Computed values

MACE-MPA-0 (machine-learned potential) gives Cd2InP (Cmcm) a cell volume per atom of 26 Å3/atom.
PBEsol predicts that TiCoBi (F-43m) has a bulk elastic modulus of 138 GPa.
r2SCAN gives zinc-blende gallium arsenide a cell volume per atom of 23 Å3/atom. As measured, GaAs (F-43m) has a volume of 22.59 Å³/atom (diffraction).
PET-OMat-S (machine-learned potential) gives fcc copper a bulk elastic modulus of 145 GPa. As measured, it has a bulk modulus of 140 GPa (fcc).
PBE predicts that WCoSi (Amm2) has a theoretical density of 12.12 g/cm^3, an average nearest-neighbour interatomic distance of 2.424 Å, a lattice parameter a of 7.567 Å, a b-axis lattice constant of 4.843 Å, a unit-cell parameter c of 8.097 Å and a d<sub>avg</sub> (Co site to first-shell neighbours) of 2.467 Å.
AM05 gives BaSrRu<sub>2</sub>O<sub>6</sub> (Imm2) (uniaxial ε_[010] = +3%, ε<sub>⊥</sub> = 0) a density of electronic states g(E) within roughly 0.2 eV on either side of the Fermi level of 0.742 states/eV per atom, a spin polarization P close to the Fermi level of -1.66 % and a maximum local spin moment of 0.808 μB.
GFN1-xTB (tight binding) predicts that Cu<sub>2</sub>ClBr (P3m1) has a computed band gap of 1.8 eV.
r2SCAN predicts that KLaTi2O6 (P4/mmm) has a heat of formation of -3.4 eV/atom.
AM05 predicts that SrPbPBr (Pmm2) (remark: without LO-TO splitting) has a highest-frequency Γ mode without LO–TO splitting of 277 1/cm.
MEAM (force field) gives CoFeNi6 (Cmmm) a bulk elastic modulus of 190 GPa.
PET-OMAD-S (machine-learned potential) predicts that AuCd<sub>3</sub> (Pm-3m) has a bulk elastic modulus of 76 GPa.
PET-OMat-S (machine-learned potential) predicts that MnCoNi<sub>2</sub> (Pmmm) has a cell volume per atom of 11 Å3/atom.